formula	symmetry	theory	atomic volume [Å³/atom]	observed
Cd4SnSiO8	P2/m	GGA-PBE	12.4	-
CaTe	F-43m	GGA-PBE	44.3	CaTe (Fm-3m): volume 31.93 Å³/atom (diffraction)